Simulation summary

## MgFePd₆ in #65
PET-OMat-S (machine-learned potential) results
incompressibility: 132 GPa

## Hg₂BeSTe₂ in #119
PBEsol results
E_form: -0.18 eV/atom

## CoNi₅O₈ in #216, +2% biaxial strain in (111), no Poisson relaxation
r²SCAN results
remark: doubtful: the cells may be in different spin or electronic states, so their differences needn't come from the stated change
net magnetization: 0.73 μ_B/atom

## 1T'-tantalum ditelluride, at p = 4.5 GPa
BEEF-vdW results
volume per atom: 25.2 Å³ per atom
lab value: TaTe2 (C2/m) at ambient pressure: volume 26.32 Å³/atom (diffraction)

## V2Sn3S10 in C2/m
HSE06+D3(BJ) results
electronic DOS in a window of about ±0.4 eV centered on the Fermi energy: 0.296 states/eV per atom

## TaMoO5 in P4/nmm
MACE-MPA-0 (machine-learned potential) results
remark: without LO-TO splitting
maximum zone-center phonon frequency (no LO-TO splitting): 947 1/cm

## BaMg₅Cd₂ in #71
PBEsol results
volume per atom: 26.5 Å³ per atom

## Rb₃K₂LiP₂ in #166
r²SCAN results
volume per atom: 32.1 Å³ per atom

## TaMo₃S₇Te in #156, under +6.75% shear between [112̄0] and [11̄00]
r²SCAN+D3(BJ) results
mean NN distance: 2.420 angstrom
shortest Mo nearest-neighbour distance: 2.369 angstrom
maximum distance from Mo to its first-shell neighbors: 2.452 angstrom

## YInTa₂O₈ in #3
r²SCAN results
computed lowest direct band-gap energy E_dir: 4.225 eV

## hexagonal InGaO₃ in #194, under +3.38% shear between [112̄0] and [0001]
QSGW results
computed bandgap: 4.40 eV
lab value: unstrained InGaO3 (β-Ga2O3 type, C2/m): band gap 3.3 eV (approximate)

## Pb₂CoTeO₆ in #148
PBEsol+SOC results
net magnetization: 0.30 μ_B/atom

## UPd₂Pb₂ in #139
MACE-MPA-0 (machine-learned potential) results
remark: doubtful: it relaxed to a cell whose proportions differ from the given one's by over 8%
maximum zone-centre phonon frequency ω_max of the modelled cell: 154.5 1/cm

## SnGePb4 in P3m1
PET-OMAD-S (machine-learned potential) results
remark: without LO-TO splitting
maximum zone-center phonon frequency (no LO-TO splitting): 180 1/cm

## C₅FeO₅ in #15, at p = 1.5 GPa
rVV10 results
volume per atom: 13.8 Å³ per atom
lab value: C5FeO5 (C2/c) at ambient pressure: volume 16.01 Å³/atom (diffraction)

## MnCu₂Sb in #225
WC results
remark: doubtful: it includes the strain energy of another functional's geometry
E_form: 0.28 eV/atom